{"formula": "ZrTi3O8", "sg": "C222", "xc": "DFT (r2SCAN)", "heat of formation [eV per atom]": -3.45}
{"formula": "cubic Pt₃Al₇", "sg": "Im3̄m", "case": "fixed Pt₃Ga₇ cell", "xc": "DFT (PBEsol)", "remark": "doubtful", "average DOS within approximately ±0.4 eV of the Fermi level [states/eV per atom]": 0.254}
{"formula": "tetragonal LaAgTi₂O₆", "sg": "P4/mmm", "xc": "HSEsol", "computed minimum direct band gap [eV]": 3.533}
{"formula": "cubic NaBaSnBiO₆", "sg": "F4̄3m", "xc": "DFT (PBE)", "heat of formation [eV per atom]": -1.56}
{"formula": "monoclinic Pt₃NiV₂Si₂", "sg": "Pm", "xc": "DFT (PBEsol)", "average DOS within approximately ±0.2 eV of the Fermi level [states/eV per atom]": 0.789, "spin polarization near E_F [%]": 6.68, "maximum site-projected spin moment [Bohr magnetons]": 0.674}
{"formula": "cubic NbS (niobium monosulfide)", "sg": "F4̄3m", "xc": "DFT (PBEsol)", "average DOS within approximately ±0.2 eV of the Fermi level [states/eV per atom]": 1.214, "mean magnitude of the group velocity on the Fermi surface [10⁵ m/s]": 3.965, "relative energy vs. the P6̄m2 polymorph [meV/atom]": 728.7}
{"formula": "cubic CsCdF₃ (cesium cadmium fluoride)", "sg": "Pm3̄m", "case": "fixed CsPbF₃ cell", "xc": "DFT-LDA", "minimum optical phonon frequency ω_min at the Γ point (imaginary modes negative) [cm^-1]": 25.32}
{"formula": "CoI₂ (cobalt(II) iodide)", "case": "sheet", "xc": "PBE+U", "magnetic moment [μ_B/atom]": 1.00}
{"formula": "hexagonal diamond silicon", "sg": "P6₃/mmc", "xc": "DFT-LDA", "computed band gap E_g [eV]": 0.35, "experimental value": "band gap = 1.2 eV (4-layer polytype, optical transmission)"}
{"formula": "MgZn3O4", "sg": "P3m1", "case": "+2% biaxial strain in the (0001) plane", "xc": "DFT (PBEsol)", "total energy per atom referenced to zero strain [meV/atom]": 5.842, "half-trace of the in-plane stress tensor (compression negative) [GPa]": 3.934}
{"formula": "WNb2C3", "sg": "P-3m1", "case": "at 5 GPa", "xc": "DFT (PBE)", "volume [Å^3/atom]": 10.8}
{"formula": "rhombohedral ZnTlAlO₄", "sg": "R3m", "xc": "DFT (PBE)", "remark": "without LO-TO splitting", "maximum zone-center phonon frequency (no LO-TO splitting) [cm^-1]": 631}
{"formula": "trigonal Sc₃C₂Br", "sg": "P3̄m1", "xc": "DFT (PBEsol)", "volume [Å^3/atom]": 15.4}
{"formula": "rhombohedral Na₄VNi₃O₈", "sg": "R3̄m", "xc": "DFT (r2SCAN)", "maximum site-projected spin moment [Bohr magnetons]": 1.420}
{"formula": "trigonal HfSeS", "sg": "P3̄m1", "xc": "vdW-DF-C09", "stiffness matrix element C33 [GPa]": 50.63, "stiffness matrix element C44 [GPa]": 15.99, "isotropic Poisson ratio (VRH)": 0.210}
{"formula": "orthorhombic Cu₂CoSnS₄ (copper cobalt tin sulfide)", "sg": "Fmm2", "xc": "MACE-MPA-0 (machine-learned potential)", "volume [Å^3/atom]": 19.5, "experimental value": "Cu2CoSnS4 (I-42m): volume = 19.63 Å³/atom (diffraction)"}
{"formula": "baddeleyite (zirconia)", "case": "+2.4% [100] uniaxial strain, lateral dimensions fixed", "xc": "DFT (PBEsol)", "total energy per atom referenced to zero strain [meV/atom]": 6.011, "uniaxial stress (+ tensile, − compressive) [GPa]": 7.420}
{"formula": "MgZn5O6", "sg": "P3m1", "case": "+1.6% biaxial strain in the (10-10) plane", "xc": "HSE06@PBE", "computed minimum direct band gap [eV]": 2.579}
{"formula": "orthorhombic Hf₄ZrCN₄", "sg": "Imm2", "case": "under biaxial strain of -0.8% in the (001) plane", "xc": "LAK", "average DOS within approximately ±0.2 eV of the Fermi level [states/eV per atom]": 0.271}
{"formula": "trigonal ScInAlN₃", "sg": "P3m1", "case": "+5.4% shear, axes [11̄00] and [0001]", "xc": "HSEsol", "computed band gap E_g [eV]": 1.90}
{"formula": "tetragonal K₂TaBiO₆", "sg": "P4/mmm", "xc": "DFT (PBEsol)", "B_0 [GPa]": 130}
{"formula": "monoclinic Sn₂GeP₄", "sg": "P2₁/m", "xc": "LAK", "volume [Å^3/atom]": 28.5}
{"formula": "tetragonal HfZrO₄ (HZO)", "sg": "I4̄m2", "xc": "DFT (PBE)", "remark": "doubtful: it includes the strain energy of another functional's geometry", "heat of formation [eV per atom]": -3.51}
{"formula": "hexagonal InAuTe", "sg": "P6₃/mmc", "xc": "PET-OMat-S (machine-learned potential)", "heat of formation [eV per atom]": -0.15}